Calculated properties

At the PET-MAD-S 1.6 (machine-learned potential) level, B₄Al₂P₅As [Pmm2] shows a lowest optical phonon at the zone centre (negative if imaginary) of 95.51 cm⁻¹.
According to GGA-PBE, hafnium germanate [P2₁/c] has an electron effective mass of 0.41 m_e.
At the CHGNet 0.3.0+D3(BJ) (machine-learned potential) level, C [Fd-3m] (+3% biaxial strain in the (001) plane) shows a volume of 5.8 Å³/atom. Measurements on unstrained C (Fd-3m) find a volume of 5.67 Å³/atom (293 K, diffraction).
According to MACE-MPA-0 (machine-learned potential), GaInO₃ [R3c] (uniaxially strained by +4.5% along [0001]) has a lowest optical phonon at the zone centre (negative if imaginary) of 119.5 cm⁻¹.
At the GGA-PBE level, RuCoPdNi [Pmmm] (+3% biaxial strain in the (001) plane) shows a volume of 13.4 Å³/atom.
According to GGA-PBE, Ni₄CoSi₁₀ [Immm] (uniaxially strained by +3% along [001]) has a density of states within about 0.4 eV of the Fermi level of 0.243 states/eV per atom, an energy relative to the unstrained cell of 5.528 meV/atom and a uniaxial stress, positive in tension of 4.747 GPa.
At the DFT-LDA level, rhombohedral bismuth(III) selenide ((0001) plane strained biaxially by +1%) shows a lowest optical phonon at the zone centre (negative if imaginary) of 45.74 cm⁻¹.
According to PET-MAD-S 1.6 (machine-learned potential), Si4Ge3Sn [R3m] has a volume of 22.8 Å³/atom.
At the GGA-PBE level, ordered Mg₀.₂₅Hg₀.₂₅Zn₀.₅S [P3m1] ((0001) plane strained biaxially by -1.2%) shows a lattice constant a of 3.934 Å, a lattice constant c of 13.23 Å, a density of 4.532 g/cm³, a mean distance to the nearest neighbour of 2.395 Å, a shortest distance from Hg to its first shell of neighbours of 2.541 Å and a longest distance from Hg to its first shell of neighbours of 2.550 Å.
According to HSE06@PBE, ordered W₀.₅Mo₀.₅Te₂ [P6̄m2] ((0001) plane strained biaxially by +3%) has a calculated band gap of 0.87 eV.
At the GGA-PBE level, NiTiGe₂Si₂ [C2] shows a volume of 14.8 Å³/atom.
According to mBJ, ordered Mg₀.₅Zn₀.₅GeO₃ [R3] has a hole mass (harmonic mean over directions) of 2.333 m_e.
At the PET-OMat-S (machine-learned potential) level, a sheet of NbWS4 (+3% biaxial strain in its plane) shows a lowest optical phonon at the zone centre (negative if imaginary) of 123.4 cm⁻¹.
At the GGA-PBEsol level, MnP-type NiSi [Pnma] shows a density of 6.095 g/cm³, a mean distance to the nearest neighbour of 2.266 Å, a lattice constant a of 5.133 Å, a lattice constant b of 3.327 Å, a lattice constant c of 5.538 Å and a mean distance from the Si site to its 6 nearest neighbours of 2.332 Å. Measurements on it find a density of 5.86 g/cm³ (B31 (MnP type)) and a = 5.178, b = 3.331 Å (orthorhombic Pnma, Pnma setting, powder XRD, on the paper's own axes).
According to MACE-MPA-0 (machine-learned potential), ordered Sn₀.₅GeSi₁.₅N₄ [Pm] ((001) plane strained biaxially by +1.2%) has an energy relative to the unstrained cell of 2.935 meV/atom and a mean in-plane stress, positive in tension of 3.126 GPa.
At the MACE-MPA-0 (machine-learned potential) level, magnesium aluminum oxide spinel shows a volume of 9.7 Å³/atom. In experiments on it, the volume is 9.87 Å³/atom (diffraction).
According to CHGNet 0.3.0 (machine-learned potential), ordered NiGe₀.₅Si₀.₅ [P2₁/m] (uniaxially strained by -1.2% along [100]) has an energy relative to the unstrained cell of 0.393 meV/atom and a uniaxial stress, positive in tension of -0.744 GPa.
According to GGA-PBEsol, HfN [P-6m2] has a volume of 11.8 Å³/atom. Experimentally, HfN (Fm-3m) has a volume of 11.53 Å³/atom (diffraction).
According to r²SCAN, Hf5ZrN6 [P-6m2] (at 4 GPa) has a lattice constant a of 3.127 Å, a lattice constant c of 16.21 Å, a density of 12.91 g/cm³, a mean distance to the nearest neighbour of 2.250 Å, a shortest distance from Hf to its first shell of neighbours of 2.242 Å and a longest distance from Hf to its first shell of neighbours of 2.255 Å.
At the GGA-PBE level, stannic oxide [P6₂22] (fixed TiO₂ cell) (remark: without LO-TO splitting) shows a highest zone-center phonon of 915 cm-1. As measured, unstrained SnO2 (rutile, P42/mnm) has a highest zone-centre phonon of 779.2 cm⁻¹ (powder, Raman).
According to PET-OMAD-S (machine-learned potential), ordered Sn₀.₇₅Si₀.₂₅ [P4̄m2] has a volume of 30.6 Å³/atom.
At the GGA-PBEsol level, Sn₂Ni₂Cu₃Ag [Pm] ((001) plane strained biaxially by -1%) shows a calculated band gap of 0.00 eV.
At the GGA-PBEsol level, Ge₅CSi₁₀ [P1] shows a formation energy of 0.11 eV/atom.
At the SevenNet-l3i5 (machine-learned potential) level, In2Ga3P5 [C2] (remark: without LO-TO splitting) shows a highest zone-center phonon of 325 cm-1.